crystal & space group & expt. & method & remark & highest optical phonon frequency at Γ [cm⁻¹] \\
\hline
tetragonal Mg$_{2}$CdZnO$_{4}$ & P$\bar{4}$m2 & - & PET-OMat-S (machine-learned potential) & without LO-TO splitting & 595 \\
orthorhombic cobalt monosilicide & Immm & CoSi (B20 cubic, P213): highest zone-centre phonon 423.4 cm⁻¹ (single crystal, 40 K, inelastic neutron scattering) & MACE-MPA-0 (machine-learned potential) & without LO-TO splitting & 420 \\